How well do first-principles methods describe Ba2Zr6BCl17 (I4/m)?

Lattice constant c: expt.: 9.881 Å (diffraction) | calculated: DFT (PBEsol) 9.863 Å
Lattice constant a: expt.: 11.473 Å (diffraction) | calculated: DFT (PBEsol) 11.49 Å
Volume: expt.: 25.01 Å³/atom (diffraction) | calculated: r2SCAN+rVV10 24.74 Å³/atom; DFT (PBEsol) 24.83 Å³/atom; PET-MAD-S 1.6 (machine-learned potential) 26.12 Å³/atom; MACE-MPA-0+D3(BJ) (machine-learned potential) 25.25 Å³/atom